First-principles data

AlB2-type CrB2 (space group P6/mmm)
functional: GGA-PBEsol
volume: 7.4 Å³/atom
experiment: volume 7.82 Å³/atom (diffraction)

Y₆Si₃TeS₂ (space group C2/m)
functional: HSE06 hybrid DFT
density of states within about 0.4 eV of the Fermi level: 0.183 states/eV per atom
highest zone-centre vibration of the computed cell: 291.7 cm⁻¹
energy of mixing from Y2SiTe and Y2SiS in the P4/mmm structure: 8.700 meV/atom

Pt (space group P63/mmc)
functional: MEAM (force field)
energy relative to the fcc structure: 11.36 meV/atom

Ba-Ca-Sn-Bi compound BaCaSnBi (space group Pmmm)
functional: GGA-PBEsol
energy of formation: -0.69 eV/atom

CoSi (cobalt silicide) (space group Immm)
functional: PBEsol+DMFT
largest lasting moment of a d shell in the paramagnet: 0.132 μB
largest instantaneous moment of a d shell: 1.325 μB
mass enhancement of the quasiparticles: 1.321

TiIr (space group Pnma)
functional: r2SCAN meta-GGA
calculated band gap: 0.00 eV
experiment: TiIr (phase not stated): band gap 0 eV (a metal, no gap)

Ti-Mo compound TiMo (space group Cmmm)
functional: DFT-LDA
density of states within about 0.2 eV of the Fermi level: 1.106 states/eV per atom
mean Fermi velocity: 4.783 10⁵ m/s

Ta₂GaC MAX phase (space group P6₃/mmc), +2.4% biaxial strain in the (0001) plane
functional: HSE06 hybrid DFT
remark: without LO-TO splitting
top optical phonon: 670 cm-1

Ta₅VC₃ (tantalum vanadium carbide) (space group P3m1)
functional: MACE-MPA-0 (machine-learned potential)
bulk modulus: 274 GPa

HgInCl (space group F-43m)
functional: r2SCAN meta-GGA
volume: 32.2 Å³/atom

MgZnO₂ (magnesium zinc oxide) (space group P4/nmm), at 4.5 GPa
functional: PBEsol+U
volume: 9.3 Å³/atom

Ni6Ga4AlIn (space group I4/mmm)
functional: rMS-RPBEl
calculated band gap: 0.00 eV

YAuP2 (space group I-4m2)
functional: r2SCAN+rVV10
energy of formation: -0.83 eV/atom

AuF₂ (gold fluoride) (space group Cmce), +1% uniaxial strain along [001]
functional: HSE06+D3(BJ)
calculated band gap: 0.00 eV

Au4Ga3 (space group I4/mmm), on the lattice of Au4Al3
functional: PET-OMat-S (machine-learned potential)
remark: without LO-TO splitting
top optical phonon: 209 cm-1

SnCd₂Te₃ (tin cadmium telluride) (space group Ama2)
functional: r2SCAN meta-GGA
shear modulus (Hill average): 23.17 GPa
Young's modulus (Hill average): 59.83 GPa
Poisson's ratio (Hill average): 0.291
longitudinal speed of sound in a polycrystal: 3.387 km/s
transverse speed of sound in a polycrystal: 1.839 km/s
elastic Debye temperature: 198.1 K